Calculated properties

compound  space group  system  observed  functional  remark  result
epsilon-Ti₂N  P4₂/mnm  under an applied pressure of 4 GPa  Ti2N (P42/mnm) at ambient pressure: volume = 12.37 Å³/atom (diffraction)  PBEsol  -  cell volume per atom 12 A^3/atom
WMoS2Te2  P-6m2  +5.4% shear strain between [11-20] and [1-100]  -  rev-vdW-DF2  -  computed energy gap 0.0 eV
beta-quartz GeO₂  P6₂22  -  GeO2 (P3221): formation enthalpy = -1.916 eV/atom (powder, 298 K, fluorine combustion calorimetry)  TPSS  doubtful: it includes the strain energy of another functional's geometry  formation energy from the elements -1.5 eV atom⁻¹
L10 NiFe  P4/mmm  +1% biaxial strain in the (001) plane  -  CHGNet 0.3.0 (machine-learned potential)  -  E_strain 0.319 meV atom⁻¹; average of the two in-plane principal stresses (tension taken as positive) 0.393 GPa
Cd3HgTe4  P-43m  -  -  LDA  -  cell volume per atom 34 A^3/atom
Nb₃TiO₈  C2/m  -  -  MACE-MPA-0 (machine-learned potential)  -  lowest zone-center optical phonon frequency (negative if imaginary) -153.0 1/cm
SnGeO₄  Cmmm  -  -  PBE  -  cell volume per atom 11 A^3/atom
SnSi₂O₆  C2  -  -  r2SCAN  -  cell volume per atom 14 A^3/atom
BaPI  Cc  ε_biax = +1.6% in the (010) plane  -  PBE  -  computed minimum vertical band gap 0.319 eV
Ga₂Al₅  C2/m  -  -  PBEsol  -  cell volume per atom 16 A^3/atom
CaGa₂Se₄  I4̄  -  -  PET-OMAD-S (machine-learned potential)  -  formation energy from the elements -0.9 eV atom⁻¹
Fe₂CoNi  P4mm  -  -  PBEsol  -  cell volume per atom 11 A^3/atom